At the LAK level, hexagonal palladium selenide (PdSe) [P63/mmc, hexagonal] shows a density of electronic states g(E) within roughly 0.2 eV on either side of the Fermi level of 0.512 states/eV per atom and a ⟨v_F⟩ of 4.443 10⁵ m/s.
At the PBEsol level, TaNbO5 [Pmm2] (+2.4% shear strain between [100] and [010]) shows a strain energy E_s of 0.510 meV per atom and a τ_shear of 0.485 GPa.
According to LDA, trigonal magnesium zinc selenide (MgZnSe2) [P3m1, trigonal] has an average electron effective mass of 0.13 m_e.
At the MACE-MPA-0 (machine-learned potential) level, rhombohedral CaSSrTe [R3m, rhombohedral] (+2% uniaxial strain parallel to [0001]) shows an average volume per atom of 30.5 Å³ per atom.
At the PBEsol level, cubic Fe-Mn compound FeMn [Pm-3m, cubic] (under an applied pressure of 10 GPa) shows a total magnetic moment per atom of 1.50 Bohr magnetons per atom.
According to PBE, cubic molybdenum telluride (Mo3Te) [Fm-3m, cubic] (remark: doubtful: it includes the strain energy of another functional's geometry) has a formation energy of 0.59 eV/atom.
At the CHGNet 0.3.0 (machine-learned potential) level, trigonal AsMnPV [P3m1, trigonal] (under an applied pressure of 4.5 GPa) shows an average volume per atom of 13.2 Å³ per atom.
According to PBEsol, CsCl-type BrRb (+1.5% uniaxial strain parallel to [110]) has an average volume per atom of 34.0 Å³ per atom. In experiments on unstrained BrRb (Fm-3m), the volume is 40.65 Å³/atom (diffraction).
At the PET-MAD-S 1.6 (machine-learned potential) level, PbGe2Se3 [P-3m1] shows a lowest zone-centre optic mode frequency (negative when imaginary) of -80.86 cm^-1.
At the HSE06 level, trigonal C2SiTi [P3m1, trigonal] (+2% isotropic strain within the (0001) plane) shows a calculated direct band gap of 2.291 eV.
At the PBE level, trigonal sodium lithium tantalum oxide (NaLiTa2O4) [P-3m1, trigonal] (+0.8% isotropic strain within the (0001) plane) shows an average volume per atom of 10.6 Å³ per atom.
According to PBE+D3(BJ), TaWS2Te2 [P-6m2] has a formation energy of -0.61 eV/atom.
According to rev-vdW-DF2, orthorhombic CoTe2 [Pnnm] has an average volume per atom of 21.7 Å³ per atom. In experiments on it, the volume is 21.60 Å³/atom (diffraction).
According to PBEsol, orthorhombic silver aluminum antimonide (Ag5Al3Sb4) [Pmm2, orthorhombic] has a density of electronic states g(E) within roughly 0.4 eV on either side of the Fermi level of 0.384 states/eV per atom.
At the r2SCAN level, monoclinic indium aluminum oxide (InAl3O6) [Cm, monoclinic] (+0.8% isotropic strain within the (010) plane) shows a d_max from O to its first coordination shell of 2.185 Å and an ε_⊥ (normal to the (010) plane) of -0.435 %.
According to PBE, dhcp Al (sheared by +0.75% between the [1-100] and [11-20] axes) (remark: without LO-TO splitting) has a highest optical phonon frequency at Γ of 314 cm^-1.
At the PET-OMAD-S (machine-learned potential) level, monoclinic scandium aluminum oxide (Sc3AlO6) [Cm, monoclinic] (-0.8% uniaxial strain parallel to [010]) shows an average volume per atom of 11.1 Å³ per atom.
At the PBEsol level, Li2IrO3 [C2/m] shows an a-axis lattice constant of 9.883 Å, a lattice parameter b of 5.973 Å, a unit-cell parameter c of 5.254 Å, a ρ of 5.526 g/cc, an avg. NN distance r_NN of 1.874 Å and a β (conventional cell) of 100.0 deg.
According to PBE+D3(BJ), trigonal AlBP2 [P-3m1, trigonal] has an a-axis lattice constant of 3.252 Å, a unit-cell parameter c of 13.12 Å, a ρ of 2.758 g/cc and an avg. NN distance r_NN of 2.090 Å.
According to RPBE, scheelite-type O4VY (remark: doubtful) has an average electron effective mass of 3.13 m_e.
According to PBE+D3(BJ), hexagonal MoSTe [P63mc, hexagonal] has an a-axis lattice constant of 3.319 Å, a unit-cell parameter c of 12.77 Å, a ρ of 6.973 g/cc and an avg. NN distance r_NN of 2.516 Å.
At the MACE-MPA-0 (machine-learned potential) level, monoclinic scandium aluminum nitride (Sc5AlN6) [P2/m, monoclinic] (-3% uniaxial strain parallel to [001]) shows an average volume per atom of 10.8 Å³ per atom.
At the vdW-DF-C09 level, cubic hafnium titanium nitride (HfTi3N4) [Pm-3m, cubic] shows a density of electronic states g(E) within roughly 0.2 eV on either side of the Fermi level of 0.408 states/eV per atom.
According to PBE, Rb2TeI6 [Fm-3m] (remark: without LO-TO splitting) has a highest optical phonon frequency at Γ of 157 cm^-1.